We ran rev-vdW-DF2 on phosphorus tribromide (space group P63) and found that its isotropic shear modulus μ (Hill approximation) is 4.46 GPa, its modulus of elasticity (Hill average) is 11.19 GPa, its elastic modulus C11 is 14.43 GPa, its elastic modulus C12 is 3.47 GPa and its elastic modulus C13 is 5.68 GPa.
When InGaSbAs (space group P3m1) is calculated with LDA, the heat of formation is -0.08 eV atom⁻¹.
When ScGe2SbSe5 (space group P3m1) is calculated with rev-vdW-DF2, the hole effective mass (harmonic mean over directions) is 0.461 mₑ.
We ran PBE on Ni3Cu3Sn2 (space group R-3m) (under 7.5 GPa) and found that its length of lattice vector a is 4.184 Å, its unit-cell parameter c is 20.73 Å, its density ρ is 9.574 g/cc, its avg. NN distance rNN is 2.552 Å, its shortest Sn nearest-neighbour distance is 2.547 Å and its longest Sn–neighbour distance in the first coordination sphere is 2.999 Å.
When SrCaRu2O6 (space group I-42m) (-1.2% (001) biaxial strain) is calculated with PBE, the total magnetic moment per atom is 0.38 μB/atom.
When KTiOTe (space group Pmm2) is calculated with LAK, the DOS within ~0.2 eV of EF is 0.175 states/eV per atom, the average Fermi velocity is 2.114 10⁵ m/s, the spin polarisation of the electronic states near the Fermi level is 52.61 % and the max. atomic spin moment ms is 0.919 μ_B.
When GeSi7 (space group Amm2) (-1% (100) biaxial strain) is calculated with Tersoff (force field), the cell volume per atom is 20.1 A^3/atom.
We ran PBE+D3(BJ) on GaAl3As3Sb (space group Cm) (sheared by +1.5% between the [001] and [010] axes) and found that its hole effective mass (harmonic mean over directions) is 0.191 mₑ.
When LaScO3 (space group P3m1) is calculated with PBE, the electron effective mass is 1.06 mₑ.
When HfTaSi2 (space group Pmmn) is calculated with PBE, the DOS within ~0.2 eV of EF is 0.412 states/eV per atom.
We ran LDA on Ge2SSe (space group Pmn21) (+2.4% (010) biaxial strain) and found that its theoretical energy band gap is 0.83 eV. Experimentally, unstrained Ge2SSe (alloy, Pnma) has a band gap of 1.28 eV (optical absorption).
When VCrS4 (space group P-6m2) is calculated with rVV10, the cell volume per atom is 17.3 A^3/atom.